- CuPt-type In<sub>0.5</sub>Al<sub>0.5</sub>P, P = 3 GPa: PBEsol on HSE06 bands with spin–orbit coupling (remark: doubtful) hole mobility μ<sub>h</sub> along [001] at 300 K 68.64 cm² V⁻¹ s⁻¹
- tetragonal LaPtAs (lanthanum platinum arsenide) [I4<sub>1</sub>md], under biaxial strain of +3% in the (110) plane, other dimensions fixed: SevenNet-0 (machine-learned potential) (remark: without LO-TO splitting) highest optical phonon frequency at Γ 152 cm⁻¹
- rhombohedral FrYSe<sub>2</sub> (francium yttrium selenide) [R-3m]: r²SCAN atomic volume 33 Å3/atom
- orthorhombic Sn<sub>3</sub>MgO<sub>4</sub> (tin magnesium oxide) [Amm2], +1.5% shear, axes [010] and [100]: r2SCAN+rVV10 calculated E<sub>g</sub> (direct) 2.479 eV
- tetragonal Fe<sub>3</sub>CoPd<sub>2</sub> intermetallic [P4/mmm]: r²SCAN net magnetic moment μ 2.0 μ_B/atom
- orthorhombic Cd<sub>2</sub>MgS<sub>2</sub>Se [Imm2], P = 3 GPa: PET-MAD-S 1.6+D3(BJ) (machine-learned potential) atomic volume 24 Å3/atom
- rhombohedral YCrF<sub>6</sub> (yttrium chromium fluoride) [R-3], under biaxial strain of -4.5% in the (0001) plane: HSE net magnetic moment μ 0.4 μ_B/atom
- orthorhombic TaWNb<sub>2</sub>P<sub>4</sub> (tantalum tungsten niobium phosphide) [Fmm2]: DFT-LDA density of states N(E) averaged over approximately E<sub>F</sub> ± 0.2 eV 0.311 states/eV per atom
- tetragonal BSi<sub>2</sub>As [I-42d], under biaxial strain of +0.5% in the (100) plane: SOGGA energy relative to the unstrained structure 0.534 meV per atom, direction-averaged in-plane stress σ<sub>ip</sub> (positive for tension) 1.078 GPa
- rhombohedral Al<sub>5</sub>NAs<sub>4</sub> [R3m]: PET-OMAD-S (machine-learned potential) E<sub>form</sub> -0.4 eV atom⁻¹
- WMoGe2Si2 [Amm2]: DFT-LDA calculated band gap 0.0 eV
- trigonal magnesium orthosilicate [P-3m1], uniaxial strain ε = +1.2% along [11-20]: GGA-PBEsol (remark: without LO-TO splitting) highest optical phonon frequency at Γ 955 cm⁻¹; vs lab value: unstrained Mg2SiO4 (Fd-3m): highest zone-centre phonon = 834 cm⁻¹ (Raman)